We ran SG4 on tetragonal Ti3Au2Ga in P4/mmm and found that its volume is 16 Å³/atom.

When monoclinic Mg2La2Cu2Si3Ge in C2 is calculated with GGA-PBEsol, the volume is 19 Å³/atom.

When CsKSe6At2 in R3 is calculated with GGA-PBEsol, the volume is 46 Å³/atom.

We ran r²SCAN on monoclinic YIn2Te2S2 in Cm and found that its volume is 29 Å³/atom.

We ran MS-PBEl on tetragonal LiSr2CuO4 in P4/mmm and found that its volume is 14 Å³/atom.

When rhombohedral SrGa2B2O7 in R32 is calculated with HSE, the volume is 15 Å³/atom. In experiments on SrGa2B2O7 (Cmcm), the volume is 11.67 Å³/atom (diffraction).

We ran PET-OMat-S (machine-learned potential) on Cd2Pb2P3Sb in C2 and found that its volume is 30 Å³/atom.

We ran GGA-PBEsol on Ti3AlC in Pm-3m (+1.2% biaxial strain in the (001) plane) and found that its volume is 14 Å³/atom.

We ran OFR2 on ScInAl2N4 in P2/m (-1% biaxial strain in the (001) plane) and found that its volume is 10 Å³/atom.

When rhombohedral B4P2AsSb in R3m (at 6 gigapascals) is calculated with GGA-PBEsol, the volume is 13 Å³/atom.

We ran r²SCAN on orthorhombic MnCo4InGa2 in Pmmm (remark: doubtful) and found that its volume is 13 Å³/atom.

When rhombohedral Au (gold) in R-3m is calculated with DFT-LDA, the volume is 17 Å³/atom. In the lab, Au (Fm-3m) shows a volume of 16.88 Å³/atom (293 K, diffraction).

We ran MACE-MPA-0 (machine-learned potential) on orthorhombic Ba3CdO4 in Cmmm and found that its volume is 20 Å³/atom.

We ran r²SCANh on α-NaFeO2-type SrHfN2 in R-3m and found that its volume is 14 Å³/atom.

When ZnO in P63mc is calculated with HSE, the volume is 12 Å³/atom.

We ran HSE on monoclinic Mg2ZrTi3O10 in Cm and found that its volume is 12 Å³/atom.